First-principles data

orthorhombic magnesium germanium nitride in Pna2_1, +3% equibiaxial strain in (001) by PET-OMat-S (machine-learned potential) -> cell volume per atom 12.6 Å³/atom
trivanadium tetrasulfide in C2/m by PBEsol -> cell volume per atom 14.8 Å³/atom; vs observed: volume = 15.62 Å³/atom (diffraction)
Na2SrTa2Te7 in I4/mmm by SevenNet-l3i5 (machine-learned potential) -> cell volume per atom 34.9 Å³/atom
SnSrCO in P3m1 by rev-vdW-DF2 -> cell volume per atom 19.0 Å³/atom